We ran DFT-r2SCAN on orthorhombic Hf3Nb5C5N3 [Amm2, No. 38] and found that its formation energy is -1.16 eV/atom.

When the (110) cubic NbCoPb surface [F-43m, No. 216] (slab thickness = 6.3 Å) is calculated with DFT-PBEsol, the work function is 4.33 eV.

When the (001) monoclinic NiAu surface [C2/m, No. 12] (slab thickness = 12.9 Å) is calculated with EAM (force field), the surface energy is 1.33 J/m2.

As measured, Pt2Si (I4/mmm) has a work function of 5.17 eV (photoemission in ultrahigh vacuum). When the (100) α-diplatinum silicide surface (slab thickness = 9.8 Å) is calculated with DFT-PBEsol, the work function is 5.30 eV.

In the lab, bulk ZnTiO3 (R-3) shows a band gap of 3.06 eV. We ran PBE+U on the (0001) hexagonal zinc metatitanate surface (slab thickness = 13.8 Å) and found that its calculated band gap is 3.48 eV.

We ran DFT-r2SCAN on trigonal HfSSe [P3m1, No. 156] (with +1.5% equibiaxial strain applied parallel to (0001)) and found that its calculated widest gap near the Fermi level is 1.024 eV and its calculated gap between filled and empty levels is 1.024 eV.

When a neutral P vacancy in Ga3P2Sb [I-4m2] (30-atom cell) is calculated with DFT-PBEsol, the mean outward shift of the defect site's first shell of neighbours is -0.357 Å and the largest shift of a host atom is 0.708 Å.

When a neutral O vacancy (site 1 of 3) in CrO3 [Ama2] (32-atom cell) is calculated with r2SCAN+rVV10, the mean outward shift of the defect site's first shell of neighbours is 1.240 Å and the largest shift of a host atom is 1.264 Å.

We ran DFT-PBEsol on the (010) monoclinic GaAlNP surface [Cm, No. 8] (slab thickness = 8.7 Å) and found that its ionization potential is 4.83 eV.

We ran vdW-DF-C09 on a 2D sheet of monoclinic Hf2ZrTiS8 [P2/m, No. 10] (1-layer) and found that its ionization potential is 6.22 eV.

We ran PET-OMat-S (machine-learned potential) on the (11-20) CuPt-ordered AlGaAs2 surface (slab thickness = 8.1 Å) and found that its surface energy is 0.63 J/m2.

When the (101) surface of L10 CoPt [P4/mmm] (13.1 Å film) is calculated with DFT-PBE, the work function is 5.18 eV.

We ran PBE+D3(BJ) on Janus PtSSe [P3m1] and found that its volume is 18.4 Å³/atom.

We ran rVV10 on Ga_Si in silicon-II (1 in every 32 substituted) and found that its density of states within about 0.4 eV of the Fermi level is 0.367 states/eV per atom.

We ran vdW-DF-cx on a 2D sheet of trigonal CrSeTe [P3m1, No. 156] (1-layer) and found that its density of states within about 0.2 eV of the Fermi level is 0.521 states/eV per atom, its spin polarisation near the Fermi level is 63.41 % and its largest spin moment on one atom is 2.594 μB.

We ran SevenNet-0+D3(BJ) (machine-learned potential) on Sr4Zr3TiO12 [Im-3m] and found that its formation energy is -3.28 eV/atom.

When neutral V_Ge (site 1 of 2) in trigonal Ge2PbC3 [P3m1, No. 156] (24-site supercell, all Δμ = 0 relative to the elemental phases) is calculated with vdW-DF-cx (remark: doubtful: it includes the strain energy of another functional's geometry), the formation energy is 0.58 eV.

We ran DFT-r2SCAN on NiCu2Al3 [P2/m] and found that its density of states within about 0.4 eV of the Fermi level is 0.201 states/eV per atom.

We ran DFT (LDA) on orthorhombic InGaN2 [Pmn21, No. 31] and found that its elastic Debye temperature is 480.9 K.

When the (0001) rhombohedral ScInO3 surface [R-3, No. 148] (slab thickness = 9.7 Å) is calculated with SevenNet-l3i5+D3(BJ) (machine-learned potential), the surface energy is 1.34 J/m2.

We ran DFT-PBEsol on the (111) fcc cobalt surface (slab thickness = 16.0 Å) and found that its magnetic moment is 1.69 μB/atom.

When neutral Se_S (site 5 of 5) in trigonal Mo4S5Se3 [P3m1, No. 156] (36 atoms per supercell) is calculated with GFN1-xTB (tight binding) (remark: doubtful: it relaxed to a cell whose proportions differ from the given one's by over 8%), the calculated widest gap near the Fermi level is 0.569 eV and the calculated gap between filled and empty levels is 0.569 eV.

We ran GFN1-xTB (tight binding) on orthorhombic TiV2C3 [Immm, No. 71] and found that its bulk modulus is 239 GPa.

We ran LDA (VWN) on a (001) thin film of Co2CuAl (approximately 8 Å thick, indexed in the unit cell of the ordered structure) and found that its magnetic moment is 0.54 μB/atom.

When Bi_Te in rhombohedral silver aluminum telluride (AgAlTe2) [R-3m, No. 166] (1 in every 14 substituted) is calculated with PBEsol+D3(BJ), the density of states within about 0.4 eV of the Fermi level is 0.376 states/eV per atom.

We ran DFT-r2SCAN on As_Ge (site 2 of 5) in orthorhombic SnGe7 [Amm2, No. 38] (3.57% As doping) (remark: doubtful) and found that its density of states within about 0.4 eV of the Fermi level is 0.109 states/eV per atom.

We ran PET-OMAD-S (machine-learned potential) on the (101) surface plane of tetragonal niobium disulfide (NbS2) [P42/mnm, No. 136] (slab thickness = 8.7 Å) and found that its surface energy is 0.61 J/m2.

When RbCl (Fm-3m) is measured, the formation enthalpy is -430.4 kJ/mol (rock-salt, 298 K). When rock-salt RbCl [Fm-3m] is calculated with DFT (LDA) (remark: doubtful: it includes the strain energy of another functional's geometry), the formation energy is -2.15 eV/atom.

When Ga substituting for Zn (site 1 of 2) in MgZnO2 [P3m1] (25% Ga) is calculated with DFT-PBEsol, the lattice constant a is 3.290 Å, the lattice constant c is 10.31 Å, the mean distance from the doped site to its 4 nearest neighbours is 1.971 Å and the change in volume per atom is 1.843 %.

Experiment gives IrBr3 (C2/m) a = 6.3, b = 10.98, c = 6.34 Å (X-ray diffraction, on the paper's own axes) and a density of 6.82 g/cm³ (monoclinic, 298 K). We ran r2SCAN+D3(BJ) on monoclinic iridium(III) bromide (IrBr3) [C2/m, No. 12] and found that its lattice constant a is 6.361 Å, its lattice constant b is 11.02 Å, its lattice constant c is 6.343 Å, its density is 6.798 g/cm³, its mean distance to the nearest neighbour is 2.491 Å and its β of the conventional cell is 108.4 °.

When neutral V_Lu in cubic LuPd3 [Pm-3m, No. 221] (supercell of 32 atoms, under lutetium-rich conditions) is calculated with DFT-PBEsol (remark: doubtful), the formation energy is 5.81 eV.

When the (001) surface of PdAu2 [I4/mmm] (5.9 Å film) is calculated with DFT-PBE, the mean distance to the nearest neighbour is 2.827 Å, the distance between the film's outermost nuclei is 3.820 Å and the shortest distance between two atoms is 2.827 Å.